Calculated properties

## orthorhombic Ni4PdLa (#65), neutral missing nickel atom (11-fold site), 36-atom cell
OFR2 results
average DOS within approximately ±0.4 eV of the Fermi level: 1.120 states/eV per atom
near-EF spin polarization: -34.66 %
total spin magnetic moment of the cell: 7.541 μ_B
highest spin moment of any atom: 0.381 μ_B

## AgBi2Se3Cl (P21/m), (010) surface, 4.1 Å film
PET-MAD-S 1.6 (machine-learned potential) results
γ_surf: 0.23 J m-2

## monoclinic ordered Na1.5Li0.5MnBr2Cl2 (#6)
PBEsol+DMFT results
largest persistent d-electron local moment in the paramagnet: 4.879 μ_B
maximum equal-time d-shell moment: 4.890 μ_B

## tetragonal CuPt2Ti (#123)
DFT-PBEsol results
average volume per atom: 14.2 Å³ per atom

## tetragonal ordered InP0.8Sb0.2 (#119)
DFT (LDA) results
elastic tensor component C33: 88.76 GPa
elastic tensor component C44: 38.08 GPa
Poisson's ratio from the Hill-averaged bulk and shear moduli: 0.297
calculated Vickers hardness (empirical relation): 4.509 GPa

## orthorhombic W3TaS2Se6 (#25), neutral missing tungsten atom (site 2 of 3), 24-atom cell
HSE12 results
average DOS within approximately ±0.4 eV of the Fermi level: 0.176 states/eV per atom

## trigonal PdLi2Br6 (#162)
SevenNet-l3i5+D3(BJ) (machine-learned potential) results
Hill-averaged shear modulus GH: 6.39 GPa
isotropic Young's modulus in the Voigt–Reuss–Hill (VRH) scheme: 17.13 GPa
elastic tensor component C11: 35.97 GPa
elastic tensor component C12: 14.10 GPa
elastic tensor component C13: 10.89 GPa
elastic tensor component C33: 23.09 GPa

## NaCoF3 (Pnma)
DFT (r2SCAN) results
remark: not the ground state
average volume per atom: 11.6 Å³ per atom
lab value: volume = 11.83 Å³/atom (293 K, diffraction)

## trigonal HgScCsF6 (#149)
DD-r2SCANH results
theoretical width of the largest electronic gap close to EF: 8.863 eV
theoretical HOMO-LUMO energy gap ΔEHL: 8.863 eV

## tetragonal MoTa (#99), (110) face, 6.8 Å film
r2SCAN+SOC results
remark: doubtful: it includes the strain energy of another functional's geometry
γ_surf: 3.02 J m-2

## cubic ordered Cs0.75Rb0.25PbBr3 (#229)
DFT (r2SCAN) results
formation energy: -1.58 eV/atom

## PtAg5 (P-62m), (10-10) surface, 4.3 Å film
BEEF-vdW results
WF: 4.59 eV

## Ag5Al (Cmmm)
r2SCAN+D4 results
average volume per atom: 16.6 Å³ per atom

## trigonal Ti2N (#162), (10-10) face, 11.8 Å film
MACE-MPA-0 (machine-learned potential) results
γ_surf: 2.43 J m-2

## orthorhombic Ru2NdCP (#63)
PET-OMat-S (machine-learned potential) results
average volume per atom: 15.3 Å³ per atom

## Al2MgSe4, cadmium substituting for aluminum in a sheet, 1 in 8
hybrid DFT (HSE06) results
remark: doubtful
WF: 6.40 eV